RuIr (P-6m2) | MACE-MPA-0 (machine-learned potential) | ΔE relative to P4/mmm -13.98 meV per atom
c-BAs | rev-vdW-DF2 | cell volume per atom 13.9 Å^3/atom; vs lab value: volume = 13.63 Å³/atom (diffraction)
zinc-blende SiC | DFT-r2SCAN (remark: doubtful: it includes the strain energy of another functional's geometry) | ΔE relative to P3m1 -0.04 meV per atom
wurtzite CdSe | PBE0 | computed direct gap E_g,dir 1.915 eV; vs lab value: band gap = 1.73 eV (bulk)
L10 NiFe (P4/mmm, no. 123) | PET-OMat-S (machine-learned potential) | ΔE relative to P4/nmm -39.42 meV per atom
ScTaO4 (scandium tantalum oxide) (P21, no. 4) | DFT-PBE | computed E_g 3.17 eV
Ta3Nb3C2N4 (Cm), -1% biaxial strain in the (001) plane | PET-OMat-S (machine-learned potential) | E_strain 4.028 meV per atom | avg. in-plane stress (+ = tension) -5.934 GPa
ordered In0.75Ga0.25P (Pmmm, no. 47), P = 3 GPa | DFT-PBEsol | cell volume per atom 19.0 Å^3/atom
AuGaSe2 (gold gallium selenide) (P3m1, no. 156), cell parameters taken from AuInSe2 | revPBE | electronic density of states near the Fermi level (within about 0.2 eV) 0.234 states/eV per atom
ordered Ge1.5Sn1.5N4 (Pm, no. 6), uniaxially strained by +2% along [001], zero transverse strain | DFT-PBE | computed direct gap E_g,dir 0.386 eV
Ba2FeNbO6 (barium iron niobium oxide) (P4/mmm, no. 123), P4/mmm configuration, 67% heteroatomic pairs | DFT-PBEsol | net spin moment 0.43 μB per atom
Hf2Fe4SnC (hafnium iron tin carbide) (P4/mmm, no. 123) | DFT-PBEsol | formation energy per atom 0.30 eV/atom